{"formula": "rhombohedral Ca3 Mo1 O6", "sg": "No. 146", "xc": "r2SCAN+U", "K0 [GPa]": 116}
{"formula": "orthorhombic Al1 Fe2 Ge1 Si1", "sg": "No. 51", "xc": "r²SCAN", "K0 [GPa]": 129}
{"formula": "orthorhombic Ag1 In2 Sc5", "sg": "No. 65", "xc": "r²SCAN", "K0 [GPa]": 71}
{"formula": "orthorhombic Ba1 F4 Mn1", "sg": "No. 36", "xc": "r2SCAN+U", "K0 [GPa]": 58}
{"formula": "orthorhombic Si2 Ta1", "sg": "No. 70", "xc": "r²SCAN", "K0 [GPa]": 175, "lab value": "Si2 Ta1 (P6422): bulk modulus = 192.5 GPa (295 K, resonant ultrasound spectroscopy)"}
{"formula": "cubic Pd1 Sc2 Sn1", "sg": "No. 225", "xc": "GGA-PBEsol", "K0 [GPa]": 100}
{"formula": "KLi2Ba2F7", "sg": "I4/mmm", "xc": "r2SCAN+rVV10", "K0 [GPa]": 58}
{"formula": "monoclinic Ca1 Na1 Nb1 O6 Zr1", "sg": "No. 4", "xc": "r²SCAN", "K0 [GPa]": 141}
{"formula": "tetragonal Ba4 H1 O13 Ti6", "sg": "No. 139", "xc": "r²SCAN", "K0 [GPa]": 150}
{"formula": "rhombohedral B32 I1 Li8 Ti12", "sg": "No. 166", "xc": "r²SCAN", "K0 [GPa]": 91}
{"formula": "orthorhombic Ir1 K3 O5", "sg": "No. 71", "xc": "r²SCAN", "K0 [GPa]": 57}
{"formula": "orpiment (As₂S₃)", "sg": "No. 14", "xc": "r2SCAN+rVV10", "K0 [GPa]": 21, "lab value": "bulk modulus = 13.3 GPa (monoclinic alpha (orpiment), 300 K, high-pressure powder XRD)"}
{"formula": "triclinic Mo4 O17 V2", "sg": "No. 2", "xc": "r²SCAN", "K0 [GPa]": 94}
{"formula": "NbPd", "sg": "Pnma", "xc": "LDA", "K0 [GPa]": 216}
{"formula": "triclinic Ge1 S1 Se1", "sg": "No. 2", "xc": "r2SCAN+D4", "K0 [GPa]": 15}
{"formula": "cubic Ba1 O6 Rh1 Sr1 Ta1", "sg": "No. 216", "xc": "r²SCAN", "K0 [GPa]": 184}